With GGA-PBE, we obtain for Li6CdIn5 (P3m1) (-0.8% biaxial strain in the (0001) plane) (remark: doubtful) a density of states within about 0.4 eV of the Fermi level of 0.142 states/eV per atom. In experiments on PbTe (Fm-3m) at ambient pressure, the volume is 29.18 Å³/atom (diffraction). Calculations on B1 lead monotelluride (pressurized to 2 GPa) with LDA yield a volume of 31 Å³/atom. Calculations on a sheet of Zr4SSe7 (+3% biaxial strain in its plane) with GFN1-xTB (tight binding) yield an energy relative to the unstrained cell of 14.48 meV/atom and a mean in-plane stress, positive in tension of 1.691 N/m. With GGA-PBE, we obtain for ordered MgSe0.75S0.25 (No. 215) a calculated band gap of 2.8 eV. Calculations on double perovskite Na2LiAlH6 (+2% [110] uniaxial strain, lateral dimensions fixed) with GGA-PBEsol yield an energy relative to the unstrained cell of 0.747 meV/atom and a uniaxial stress, positive in tension of 1.471 GPa. Calculations on Ti2Sn2S5Te3 (No. 6) with PBE+D3(BJ) yield a volume of 24 Å³/atom. Measurements on ZrFe2 (Fd-3m) find a saturation moment per atom of 1.07 μB (C15, 4.2 K). Calculations on cubic Laves phase ZrFe2 with GGA-PBEsol yield a net magnetic moment of 1.0 μB/atom. With GGA-PBEsol, we obtain for cadmium metastannate (CdSnO3) (No. 155) (remark: doubtful) a hole mass (harmonic mean over directions) of 1.602 m_e. As measured, ZrCl4 (P2/c) has a volume of 27.82 Å³/atom (diffraction). Calculations on ZrCl4 (P2/c) with vdW-DF-cx yield a volume of 27 Å³/atom. With GGA-PBE, we obtain for Zr9Fe2Sb4 (P4/mbm) a volume of 21 Å³/atom. Calculations on InGaAl2O6 (No. 8) with HSE06 yield a calculated smallest direct gap of 4.807 eV. Calculations on AsGa3N4 (No. 156) with GGA-PBEsol yield a density of 5.700 g/cm³, a mean distance to the nearest neighbour of 1.955 Å, a lattice constant a of 3.204 Å, a lattice constant c of 11.15 Å and a mean distance from the As site to its 4 nearest neighbours of 2.192 Å. Calculations on TiSeTe (No. 164) (biaxial ε∥ = +2%, (0001) plane) with PBE+D3(BJ) yield a volume of 24 Å³/atom. With HSE06, we obtain for TiW2S3Se3 (P3m1) a calculated band gap of 0.0 eV. Experimentally, TaSe2 (P63/mmc) has a density of 8.66 g/cm³ (2H) and a = 3.436 Å (powder XRD). Calculations on TaSe2 (P63/mmc) with PBE+D3(BJ) yield a density of 9.000 g/cm³, a mean distance to the nearest neighbour of 2.594 Å, a lattice constant a of 3.425 Å, a lattice constant c of 12.31 Å and a mean distance from the Se site to its 3 nearest neighbours of 2.594 Å. With PET-OMat-S (machine-learned potential), we obtain for MgZnO2 (P-4m2) (-2.4% biaxial strain in the (110) plane) a volume of 12 Å³/atom. With PBE+D3(BJ), we obtain for trigonal tellurium (No. 152) (biaxially strained by +2.4% in the (0001) plane, cell otherwise fixed) a lowest optical phonon at the zone centre (negative if imaginary) of 81.28 cm⁻¹. Calculations on Pt7Li (No. 225) (in the Pt7Cu lattice) with GGA-PBEsol yield a bulk modulus of 248 GPa. Calculations on Ni3Zn3Ge2 (No. 6) (biaxial ε∥ = +0.5%, (001) plane) with LDA yield a density of states within about 0.2 eV of the Fermi level of 0.395 states/eV per atom. Calculations on Sr3NbTi2O9 (P4/mmm) with GGA-PBE yield a formation energy of -3.1 eV/atom. When Ba2FeMoO6 (Fm-3m) is measured, the ordered moment is 4.1 μB (for Fe, give or take 0.1, at 10 K, by neutron diffraction, on a powder). Calculations on double perovskite barium iron molybdenum oxide (No. 225) with GGA-PBE yield a density of states within about 0.2 eV of the Fermi level of 0.203 states/eV per atom, a spin polarisation near the Fermi level of -100 % and a largest spin moment on one atom of 3.551 μB. With r2SCAN+D3(BJ), we obtain for GaAl3P3As (No. 160) (ε_[0001] = +2.4%, uniaxial) a hole mass (harmonic mean over directions) of 0.325 m_e. When In0.75Ga0.25P (P63mc) is measured, the band gap is 1.6 eV (nanostructure, 10 K, photoluminescence assigned to band-to-band emission). With r²SCAN, we obtain for GaIn3P4 (Cm) a calculated smallest direct gap of 1.099 eV. With LAK, we obtain for Hf2Ag (No. 139) a formation energy of 0.0 eV/atom. With r²SCAN, we obtain for D023 hafnium trialuminide (No. 139) a density of states within about 0.2 eV of the Fermi level of 0.263 states/eV per atom. Calculations on R8 elemental silicon (No. 148) (biaxial ε∥ = -0.5%, (0001) plane) with GGA-PBEsol yield a lowest optical phonon at the zone centre (negative if imaginary) of 116.5 cm⁻¹. Measurements on unstrained SiC (4H, P63mc) find a hole mass of 1 m_e (300 K). With GGA-PBEsol, we obtain for 24R-SiC (R3m) (+1.5% biaxial strain in the (0001) plane) a hole mass (harmonic mean over directions) of 0.514 m_e, an energy relative to the unstrained cell of 8.289 meV/atom and a mean in-plane stress, positive in tension of 8.385 GPa. With GGA-PBEsol, we obtain for Ti2PdPt (No. 25) a volume of 15 Å³/atom. With GGA-PBEsol, we obtain for ordered GaSe0.25S0.75 (No. 6) (remark: doubtful) a lattice constant a of 5.320 Å. Experimentally, InTe (P63/mmc) has a band gap of 2.1 eV (film, 1 layer, scanning tunnelling spectroscopy). With rev-vdW-DF2, we obtain for indium(II) telluride (InTe) (No. 194) a calculated band gap of 0.2 eV. Calculations on ZrP (Fm-3m) (at 7.5 GPa) with optB88-vdW (remark: without LO-TO splitting) yield a highest zone-center phonon frequency of 342 cm-1. Calculations on NbNO (C2/m) with rSCAN (remark: doubtful: it includes the strain energy of another functional's geometry) yield a formation energy of -2.0 eV/atom.